monoclinic W2OF8 (space group C2/m), +2.4% (001) biaxial strain
functional: r2SCAN+rVV10
remark: without LO-TO splitting
maximum zone-center phonon frequency (no LO-TO splitting): 860 1/cm

cubic elemental silicon (space group Ia-3)
functional: GFN1-xTB (tight binding)
remark: without LO-TO splitting
maximum zone-center phonon frequency (no LO-TO splitting): 387 1/cm
measured: Si (Fd-3m): highest zone-centre phonon = 520 cm⁻¹ (Raman scattering)

tetragonal CuTlTe2 (space group I-42d), -1% (001) biaxial strain
functional: PBEsol
remark: without LO-TO splitting
maximum zone-center phonon frequency (no LO-TO splitting): 187 1/cm

AuBiS2 (space group R-3m), +1.5% biaxial strain in the (0001) plane
functional: WC
remark: without LO-TO splitting
maximum zone-center phonon frequency (no LO-TO splitting): 387 1/cm

orthorhombic copper germanium selenide (space group Imm2)
functional: r2SCAN
remark: without LO-TO splitting
maximum zone-center phonon frequency (no LO-TO splitting): 270 1/cm

kesterite copper zinc tin sulphide, -3% [001] uniaxial strain
functional: r2SCAN
remark: without LO-TO splitting
maximum zone-center phonon frequency (no LO-TO splitting): 345 1/cm
measured: unstrained Cu2ZnSnS4 (I-4): highest zone-centre phonon = 352 cm⁻¹ (single crystal, polarised Raman scattering)

La3Y3InGa2Ge3 (space group C2), +3% biaxial strain in the (001) plane, other dimensions held
functional: r2SCAN
remark: without LO-TO splitting
maximum zone-center phonon frequency (no LO-TO splitting): 169 1/cm

tetragonal Mn2AlGe (space group I4mm), +1% [110] uniaxial strain
functional: r2SCAN
remark: without LO-TO splitting
maximum zone-center phonon frequency (no LO-TO splitting): 437 1/cm

trigonal CaMoAsO6 (space group P312)
functional: r2SCAN
remark: without LO-TO splitting
maximum zone-center phonon frequency (no LO-TO splitting): 731 1/cm

YBiO2S (space group P3m1)
functional: PBEsol
remark: without LO-TO splitting
maximum zone-center phonon frequency (no LO-TO splitting): 439 1/cm

rhombohedral KIn2Cu3P2 (space group R-3m), with the lattice vectors of KNa2Cu3P2
functional: PET-OMAD-S (machine-learned potential)
remark: without LO-TO splitting
maximum zone-center phonon frequency (no LO-TO splitting): 352 1/cm

cubic TiCoBi (space group F-43m)
functional: HSE06
remark: without LO-TO splitting
maximum zone-center phonon frequency (no LO-TO splitting): 246 1/cm